DFT results

| Compound | Space group | Theory | κ_lat along the a axis at 300 K from the phonon Boltzmann equation in r2SCAN [W/(m·K)] | Lattice contribution to the thermal conductivity along b at 300 K (Boltzmann transport, r2SCAN meta-GGA) [W/(m·K)] | c-axis phonon thermal conductivity κ_ph at T = 300 K (Boltzmann transport equation, r²SCAN meta-GGA) [W/(m·K)] | κ-weighted median phonon MFP (r2SCAN, BTE, 300 K) [nm] | Direction-averaged phonon thermal conductivity of the isotopically pure crystal at 300 K from the Boltzmann transport equation with r2SCAN [W/(m·K)] | Relative weight of four-phonon processes in the scattering of heat-conducting phonons at 300 K (r2SCAN Boltzmann transport) [%] | lab value |
|---|---|---|---|---|---|---|---|---|---|
| ScAl(BO3)2 | R-3 | DFT (r2SCAN) | 22.80 | 22.80 | 19.79 | 44.6 | 22.00 | 3.1 | - |
| ordered Ge0.25Si0.75O2 | P3221 | DFT (r2SCAN) | 3.38 | 3.38 | 7.90 | 42.9 | 4.95 | 28.0 | - |
| Mg2GaSbN4 | Pmn21 | DFT (r2SCAN) | 76.09 | 48.28 | 62.18 | 333.8 | 65.31 | 2.6 | - |
| monoclinic HfMo2O8 | C2/c | r²SCAN+rVV10 | 2.59 | 2.02 | 2.73 | 13.3 | 2.57 | 18.7 | - |
| Hg2GeSiP4 | I-4 | DFT (r2SCAN) | 2.63 | 2.63 | 2.31 | 80.3 | 2.58 | 25.8 | - |
| orthorhombic SrSnO3 | Pnma | DFT (r2SCAN) | 4.95 | 4.97 | 4.71 | 25.8 | 4.91 | 11.4 | thermal conductivity = 4.5 W/(m K) (polycrystal, 295 K) |
| Rb3AlO3 | C2/m | DFT (r2SCAN) | 1.20 | 0.82 | 0.98 | 4.6 | 1.04 | 18.0 | - |
| ilmenite-type ZnTiO3 | R-3 | DFT (r2SCAN) | 6.54 | 6.54 | 5.35 | 35.1 | 6.20 | 12.3 | - |
| MgCdSe2 | P-4m2 | DFT (r2SCAN) | 8.04 | 8.04 | 6.63 | 85.9 | 7.84 | 20.2 | - |
| Rh2UO6 | P42/mnm | DFT (r2SCAN) | 21.01 | 21.01 | 23.45 | 78.4 | 21.90 | 2.9 | - |
| Al2CO | R-3m | DFT (r2SCAN) | 14.71 | 14.71 | 18.24 | 16.9 | 15.90 | 7.1 | - |
| SrY2O4 | Pnma | DFT (r2SCAN) | 3.11 | 7.19 | 2.93 | 19.0 | 4.42 | 11.0 | thermal conductivity = 7.6 W/(m K) (polycrystal, 300 K, 98.8% dense, laser flash) |